Nb3SeS3 (P63/m, No. 176), random alloy by DFT (r2SCAN) -> volume 20.1 Å³/atom
In4Cu3Sr8N5 (Immm, No. 71) by DFT (r2SCAN) -> volume 22.4 Å³/atom; vs experimental value: volume = 22.43 Å³/atom (diffraction)
SnTeSe4 (P2/m) by r2SCAN+rVV10 -> volume 27.3 Å³/atom
LaRh0.733Pt0.267 (Cmcm), random alloy by DFT (r2SCAN) -> volume 24.1 Å³/atom
Ti1.167V3.833Se4 (I4/m, No. 87), random alloy by DFT (r2SCAN) -> volume 18.4 Å³/atom
chalcopyrite CaGeN2 by DFT (r2SCAN) -> volume 13.1 Å³/atom
GdLa7O12 (I212121, No. 24) by DFT (r2SCAN) -> volume 18.1 Å³/atom
Nb3Se4 (P63/m, No. 176) by DFT (r2SCAN) -> volume 22.0 Å³/atom; vs experimental value: volume = 21.48 Å³/atom (diffraction)
IrF4 (Fdd2, No. 43) by DFT (r2SCAN) -> volume 12.8 Å³/atom
Ba3V1.5Nb0.5O8 (R-3m, No. 166), random alloy by DFT (r2SCAN) -> volume 16.3 Å³/atom
monoclinic Cu2SiS3 (Cc) by DFT (r2SCAN) -> volume 17.4 Å³/atom
GexPt1−xO2 (x = 0.5) (P42/mnm, No. 136), random alloy by DFT (r2SCAN) (remark: The cell didn't keep the structure that is given, since the atoms of one kind of site moved 0.14 Å together, so its values are those of a distorted form) -> volume 10.1 Å³/atom
BiNiTeO6 (P-31c) by DFT (r2SCAN) -> volume 12.6 Å³/atom
rhombohedral AlLaO3 by DFT (r2SCAN) -> volume 10.9 Å³/atom; vs experimental value: volume = 10.85 Å³/atom (diffraction)
CdxTi1−xS (x = 0.625) (P63mc, No. 186), random alloy by r2SCAN+rVV10 (remark: The cell didn't keep the structure that is given, since its atoms moved up to 1.2 Å from their sites, so its values are those of a distorted form) -> volume 22.9 Å³/atom
SrZrxRu1−xO3 (x = 0.25) (Pnma, No. 62), random alloy by DFT (r2SCAN) -> volume 12.6 Å³/atom
ZnSrSbBr (R-3m, No. 166) by r2SCAN+rVV10 -> volume 30.1 Å³/atom
(YxCa1−x)2Ru2O7 (x = 0.625) (Fd-3m, No. 227), random alloy by DFT (r2SCAN) -> volume 11.9 Å³/atom
Sc0.5Sr0.5Ge (Cmcm), random alloy by DFT (r2SCAN) -> volume 23.7 Å³/atom
Pu3IBr7 (Cm, No. 8) by r2SCAN+rVV10 -> volume 38.0 Å³/atom
orthorhombic SnTi3 by DFT (r2SCAN) -> volume 18.0 Å³/atom
(TaxV1−x)2O5 (x = 0.75) (C2/c, No. 15), random alloy by DFT (r2SCAN) -> volume 11.6 Å³/atom
Ag3PS4 (Pmn21, No. 31) by DFT (r2SCAN) -> volume 21.5 Å³/atom; vs experimental value: volume = 21.32 Å³/atom (diffraction)
Nb1.5V1.5B2 (P4/mbm, No. 127), random alloy by DFT (r2SCAN) -> volume 11.3 Å³/atom
LaYxIn1−xO3 (x = 0.25) (Pnma, No. 62), random alloy by DFT (r2SCAN) -> volume 14.4 Å³/atom
VAlO3 (C2/c, No. 15), random alloy by r2SCAN+U -> volume 9.3 Å³/atom
NiCa2O4 (I4/mmm, No. 139) by DFT (r2SCAN) -> volume 11.3 Å³/atom
BiVxAs1−xO4 (x = 0.5) (I41/a, No. 88), random alloy by DFT (r2SCAN) -> volume 12.7 Å³/atom
BP0.238As0.762O4 (I-4), random alloy by DFT (r2SCAN) -> volume 11.2 Å³/atom
breathing pyrochlore Cr4InCuSe8 by DFT (r2SCAN) -> volume 21.5 Å³/atom
CdAg2P2S6 (C2/c, No. 15) by r2SCAN+rVV10 -> volume 21.4 Å³/atom
CdBeSi2As4 (I-4, No. 82) by DFT (r2SCAN) -> volume 21.4 Å³/atom